monoclinic CaC$_{2}$-II (on the lattice of EuC2) was studied in DFT-HSE06 (remark: doubtful: the cell isn't fully relaxed), where its calculated minimum direct band gap equals 4.226 eV. In experiments on IrNb (P4/mmm), the Young's modulus is 268 GPa (L1_0). CuAu-type IrNb was studied in DFT-PBEsol, where its N(E) within ~0.2 eV of E$_{F}$ equals 0.795 states/eV per atom, its ⟨v$_{F}$⟩ equals 6.319 10⁵ m/s, its Voigt–Reuss–Hill shear modulus equals 117.4 GPa, its isotropic Young's modulus in the Voigt–Reuss–Hill (VRH) scheme equals 309.6 GPa, its elastic stiffness c11 equals 471.2 GPa and its elastic stiffness c12 equals 147.6 GPa. Ni$_{2}$YbO$_{4}$ (C2/m) was studied in DFT-r2SCAN, where its volumetric mass density equals 7.560 g/cm3, its average nearest-neighbor distance equals 1.868 Å, its cell parameter a equals 5.825 Å, its unit-cell edge length b equals 3.375 Å, its unit-cell parameter c equals 8.156 Å and its angle between the a and c axes of the conventional cell equals 103.8 deg. Within PET-MAD-S 1.6 (machine-learned potential), CdAg$_{2}$SiSTe$_{3}$ (P1) (P1 order with 67% unlike pairs) is found to have a V/N of 29 Å³ per atom. KFeO3 (Pm-3m) (on the lattice of KOsO3) was studied in DFT-HSE06, where its bulk modulus B$_{0}$ equals 86 GPa. CaSiS$_{3}$ (Pm$\bar{3}$m) was studied in DFT-PBEsol, where its N(E) within ~0.2 eV of E$_{F}$ equals 0.369 states/eV per atom, its Voigt–Reuss–Hill shear modulus equals 41.27 GPa, its isotropic Young's modulus in the Voigt–Reuss–Hill (VRH) scheme equals 104.9 GPa, its elastic stiffness c11 equals 134.8 GPa, its elastic stiffness c12 equals 47.14 GPa and its elastic stiffness c44 equals 39.66 GPa. AlIn$_{3}$N$_{3}$P (P3m1) was studied in DFT-HSE06, where its N(E) within ~0.2 eV of E$_{F}$ equals 0.054 states/eV per atom. Within AM05, AgCr$_{2}$S$_{4}$ (Fd$\bar{3}$m) (spins parallel) is found to have a largest local spin magnetic moment μ$_{spin}$ of 2.777 Bohr magnetons. WZr$_{3}$N$_{6}$ (Cmc2$_{1}$) was studied in DFT-r2SCAN, where its V/N equals 13 Å³ per atom. In$_{2}$IrCa (Cmcm) was studied in PET-MAD-S 1.6 (machine-learned potential), where its Voigt–Reuss–Hill shear modulus equals 29.60 GPa, its isotropic Young's modulus in the Voigt–Reuss–Hill (VRH) scheme equals 77.97 GPa, its VRH Poisson's ratio equals 0.317, its polycrystalline longitudinal sound velocity equals 3.591 km s⁻¹, its speed of sound (shear waves, polycrystal) equals 1.858 km s⁻¹ and its Debye temperature Θ$_{D}$ from the average sound velocity equals 219.8 K. Within DFT-r2SCAN, Mo$_{5}$CrTa$_{6}$ (Immm) (+1.5% biaxial strain in the (010) plane) is found to have a N(E) within ~0.4 eV of E$_{F}$ of 0.820 states/eV per atom, an energy relative to the unstrained structure of 8.996 meV/atom and a mean biaxial stress (tension positive) of 5.856 GPa. Experimentally, AlV3 (Pm-3n) has a band gap of 0 eV (A15, a metal, no gap). Within BEEF-vdW, AlV$_{3}$ (Pm$\bar{3}$n) is found to have a calculated bandgap energy of 0.0 eV. Within DFT-PBEsol, Co$_{4}$LaCaGe$_{4}$ (P4/mmm) is found to have an elastic stiffness c33 of 156.8 GPa, an elastic stiffness c44 of 77.80 GPa, a VRH Poisson's ratio of 0.261, a polycrystalline longitudinal sound velocity of 5.295 km s⁻¹, a speed of sound (shear waves, polycrystal) of 3.013 km s⁻¹ and a Debye temperature Θ$_{D}$ from the average sound velocity of 394.8 K. Zr$_{3}$Hf$_{2}$Se$_{4}$Te$_{6}$ (Cm) (-1.5% uniaxial strain along [100]) was studied in r2SCAN+D3(BJ), where its N(E) within ~0.4 eV of E$_{F}$ equals 0.205 states/eV per atom, its energy relative to the unstrained structure equals 1.031 meV/atom and its uniaxial stress σ (positive in tension) equals -0.754 GPa. Within DFT-r2SCAN, NaLa2TaO6 (P21/c) (+2.4% biaxial strain in the (100) plane) is found to have a longest center-to-vertex distance in the La coordination polyhedron of 2.904 Å and a perpendicular strain ε$_{⊥}$ along the (100) normal of -1.639 %. BaGe$_{2}$ (P6/mmm) was studied in DFT-r2SCAN (remark: doubtful), where its ⟨v$_{F}$⟩ equals 5.304 10⁵ m/s. Within DFT-PBEsol, Ti4Ru5Al (P4/mmm) is found to have a N(E) within ~0.2 eV of E$_{F}$ of 0.280 states/eV per atom. Within DFT-HSE06, GaInAs$_{2}$ (Imma) (remark: doubtful: it includes the strain energy of another functional's geometry) is found to have an energy relative to the P4/mmm ordering of -15.53 meV/atom. Within PBEsol+SOC, Ni$_{6}$IrFe (P4/mmm) is found to have a N(E) within ~0.2 eV of E$_{F}$ of 1.409 states/eV per atom, a largest local spin magnetic moment μ$_{spin}$ of 2.870 Bohr magnetons and a largest single-atom μ$_{orb}$ (magnitude) of 0.102 Bohr magnetons. Within PBEsol+DMFT, Ga$_{4}$Fe$_{5}$Mn (P4/mmm) is found to have a maximum dynamically screened moment of a d shell in the paramagnetic state of 2.155 Bohr magnetons and a largest equal-time local magnetic moment of any d shell of 2.726 Bohr magnetons. 51R-SiC (+1.2% uniaxial strain along [0001]) was studied in MACE-MPA-0+D3(BJ) (machine-learned potential), where its energy relative to the unstrained structure equals 2.539 meV/atom and its uniaxial stress σ (positive in tension) equals 6.457 GPa. CrHfTaC3 (Imm2) was studied in DFT-PBEsol, where its heat of formation equals -0.5 eV atom⁻¹. Within DFT (LDA), bcc Fe (+2% biaxial strain in the (110) plane) is found to have a m$_{L}$ (most magnetic element) of 0.058 Bohr magnetons and a mean biaxial stress (tension positive) of 8.374 GPa. Measurements on unstrained HgK4P2 (R-3m) find a volume of 35.78 Å³/atom (diffraction). Within DFT (LDA), HgK$_{4}$P$_{2}$ (R$\bar{3}$m) (+1% biaxial strain in the (11-20) plane) is found to have a V/N of 33 Å³ per atom. Zn$_{2}$SiO$_{4}$-II (-3% uniaxial strain along [001]) was studied in DFT-PBEsol, where its conduction-band effective mass equals 0.33 m_0. PbSnGe$_{4}$Si$_{10}$ (Amm2) was studied in GLLB-SC, where its calculated minimum direct band gap equals 0.720 eV. Within MACE-MPA-0 (machine-learned potential), MnCd$_{6}$Te$_{7}$ (R3m) is found to have a bulk modulus B$_{0}$ of 35 GPa. gamma-MnS (P63mc) (at 4.5 GPa) was studied in DFT-r2SCAN (remark: not the ground state), where its magnetic moment per atom equals 2.5 μ_B/atom. Re2SSeTe2 (R3m) was studied in r2SCAN+D3(BJ), where its heat of formation equals 0.0 eV atom⁻¹. Within LAK, PtNi$_{2}$Si (Pmma) (remark: doubtful: it includes the strain energy of another functional's geometry) is found to have a heat of formation of -0.3 eV atom⁻¹. BAl$_{3}$SbAs$_{3}$ (P3m1) was studied in PET-OMat-S (machine-learned potential), where its elastic stiffness c44 equals 31.32 GPa, its VRH Poisson's ratio equals 0.288, its empirical Vickers hardness estimate equals 4.969 GPa, its polycrystalline longitudinal sound velocity equals 5.253 km s⁻¹, its speed of sound (shear waves, polycrystal) equals 2.864 km s⁻¹ and its Debye temperature Θ$_{D}$ from the average sound velocity equals 336.0 K. Within DFT-HSE06, Hg$_{2}$Be$_{3}$S$_{3}$Te$_{2}$ (I$\bar{4}$m2) is found to have a heat of formation of -0.5 eV atom⁻¹.